DFT results

1. KSnI2Br in P4/mmm: DFT-PBEsol V/N 42.7 Å^3/atom
2. NaTl-type NaIn: DFT-PBE density of states within about 0.2 eV of the Fermi energy 0.270 states/eV per atom, ⟨v<sub>F</sub>⟩ 7.446 10⁵ m/s
3. K<sub>2</sub>ReBr<sub>6</sub> in Fm-3m, no. 225, in the unit cell of K<sub>2</sub>ReCl<sub>6</sub>: DFT-PBE mean distance to the closest neighbouring atom 2.738 Å, avg. 1NN shell distance (Br site) 2.504 Å
4. Sr<sub>2</sub>TiMoS<sub>6</sub> in I4/m, no. 87: DFT (LDA) (remark: doubtful: it includes the strain energy of another functional's geometry) enthalpy of formation -1.48 eV atom⁻¹
5. ZrSi in P6<sub>3</sub>/mmc, no. 194, (0001) plane strained biaxially by +0.8%: DFT-PBEsol (remark: doubtful: the k-mesh, or the interpolation on it, may be too coarse) density of states within about 0.2 eV of the Fermi energy 0.362 states/eV per atom, ⟨v<sub>F</sub>⟩ 4.027 10⁵ m/s
6. ordered Sn<sub>0.5</sub>Ge<sub>0.5</sub>SSe in Pm, no. 6: PBE+D3(BJ) (remark: doubtful: the gap is so narrow that the bands may be inverted) reciprocal of the direction-averaged inverse hole effective mass 0.579 m_0
7. LaMnCo in Imma, no. 74: MACE-MPA-0 (machine-learned potential) enthalpy of formation 0.00 eV atom⁻¹
8. AuO<sub>2</sub> in Cmcm, no. 63, (001) plane strained biaxially by +1.5%: PBE+D3(BJ) V/N 13.9 Å^3/atom
9. WC-type TaN, (0001) plane strained biaxially by -2%: LAK calculated bandgap energy 0.00 eV; vs experiment: unstrained TaN (ε, hexagonal B35): band gap = 0 eV (a metal, no gap)
10. wurtzite AlN in P63mc: DFT-PBE polycrystalline shear modulus in the Voigt-Reuss-Hill approximation 122.7 GPa, Hill-averaged Young's modulus 302.6 GPa, elastic stiffness constant C<sub>11</sub> 370.9 GPa, elastic stiffness constant C<sub>12</sub> 121.2 GPa, elastic stiffness constant C<sub>13</sub> 92.29 GPa; vs experiment: shear modulus = 127 GPa (ceramic, hot pressed, 1% porosity), Young's modulus = 345 GPa (bulk value), C11 = 390 GPa (hexagonal, single crystal, extracted by fitting measured SAW data, surface acoustic wave velocities), C12 = 148.5 GPa (single crystal, 300 K), C13 = 99 GPa (wurtzite, 298 K)
11. ordered Ge<sub>0.75</sub>Si<sub>0.25</sub> in R3m, no. 160: Tersoff (force field) lowest zone-centre optic mode frequency (negative when imaginary) 119.7 cm⁻¹
12. MoSeTe in P-6m2, no. 187, (0001) plane strained biaxially by +1%: rev-vdW-DF2 lowest zone-centre optic mode frequency (negative when imaginary) 25.67 cm⁻¹
13. InAlPAs in P3m1, -1% biaxial strain in the (0001) plane: DFT-PBEsol ε<sub>zz</sub> (z normal to the (0001) plane) 0.531 %
14. Mn2Fe2PtNi5 in P4mm, -1% uniaxial strain along [001]: RPBE total magnetic moment per atom 1.62 μ_B/atom
15. Ni<sub>2</sub>V<sub>2</sub>N in P4/mmm, no. 123: DFT-PBEsol lowest zone-centre optic mode frequency (negative when imaginary) 76.52 cm⁻¹
16. half-Heusler NbCoSn, (001) plane strained biaxially by -0.75%: PET-OMat-S+D3(BJ) (machine-learned potential) strain energy 2.070 meV per atom, average in-plane stress (σ<sub>xx</sub> + σ<sub>yy</sub>)/2 (tensile > 0) -2.575 GPa
17. LiInTe<sub>2</sub> in P3m1, no. 156: DFT-PBEsol B<sub>0</sub> 24 GPa
18. NaAu<sub>2</sub> in Fd-3m, no. 227: DFT-PBEsol density of states within about 0.2 eV of the Fermi energy 0.228 states/eV per atom, polycrystalline shear modulus in the Voigt-Reuss-Hill approximation 32.33 GPa, Hill-averaged Young's modulus 86.39 GPa, elastic stiffness constant C<sub>11</sub> 118.5 GPa, elastic stiffness constant C<sub>12</sub> 72.53 GPa, elastic stiffness constant C<sub>44</sub> 40.67 GPa
19. Pd<sub>3</sub>Bi<sub>2</sub>S<sub>2</sub> in R-3m, no. 166, +3.6% shear deformation between [0001] and [1-100]: DFT-PBEsol density of states within about 0.2 eV of the Fermi energy 0.451 states/eV per atom, strain energy 2.840 meV per atom, tangential stress 1.245 GPa
20. AlPb2PS6 in Fm-3m: PET-MAD-S 1.6 (machine-learned potential) (remark: without LO-TO splitting) top zone-centre optical mode 369 cm⁻¹
21. NaBiSSe in I41md, -1.5% biaxial strain in the (110) plane: PET-OMAD-S+D3(BJ) (machine-learned potential) strain energy 2.893 meV per atom, average in-plane stress (σ<sub>xx</sub> + σ<sub>yy</sub>)/2 (tensile > 0) -1.380 GPa
22. Mg<sub>2</sub>CuHgO<sub>4</sub> in R3m, no. 160: DFT (LDA) total magnetic moment per atom 0.13 μ_B/atom
23. Ge<sub>5</sub>Si<sub>9</sub> in R3m, no. 160, (10-10) plane strained biaxially by -1.5%: Tersoff (force field) strain energy 5.617 meV per atom, average in-plane stress (σ<sub>xx</sub> + σ<sub>yy</sub>)/2 (tensile > 0) -2.919 GPa
24. WS<sub>2</sub>, isolated sheet: optB88-vdW electron affinity (EA) 4.10 eV